Na4FeO3 (Cc), +1% uniaxial strain along [001] by PBEsol → largest spin moment on one atom 3.020 μB, energy relative to the unstrained cell 0.267 meV/atom, uniaxial stress, positive in tension 0.567 GPa
intermetallic Lu12Ni6In (Im-3) by PBE → largest spin moment on one atom 0.000 μB
KVAl10O17 (potassium vanadium aluminum oxide) (Cm) by r²SCAN → largest spin moment on one atom 1.840 μB
VW2NbS8 (P3m1) by vdW-DF2 → largest spin moment on one atom 0.848 μB
Nd2NiO4 (neodymium nickel oxide) (I4/mmm), pressure: 9 GPa by r²SCAN+rVV10 (remark: not the ground state) → largest spin moment on one atom 2.971 μB; vs experiment: Nd2NiO4 (low-temperature tetragonal (LTT) Ruddlesden-Popper, P42/ncm) at ambient pressure: ordered moment = 3.2 μB (powder, for Nd, 1.5 K, earlier experiment)
double perovskite barium yttrium ruthenium oxide by PBEsol → largest spin moment on one atom 1.871 μB; vs experiment: ordered moment = 2.2 μB (B-site ordered cubic double perovskite, powder, for Ru, neutron diffraction)
Bi2CrO5 (Cmc21) by PBE+U → largest spin moment on one atom 2.070 μB
Sr2YV3O9 (strontium yttrium vanadium oxide) (P1) by r²SCAN → largest spin moment on one atom 1.640 μB
Bi4NiGa7O18 (P2) by r²SCAN → largest spin moment on one atom 0.930 μB
LiMoP2O8 (P21/c), -4.5% uniaxial strain along [100] by PBE → largest spin moment on one atom 0.853 μB, energy relative to the unstrained cell 10.87 meV/atom, uniaxial stress, positive in tension -5.641 GPa
FeZn7Ge4O16 (P-1) by PBE+U → largest spin moment on one atom 3.750 μB
Li3FeF6 (R-3) by r²SCAN → largest spin moment on one atom 4.290 μB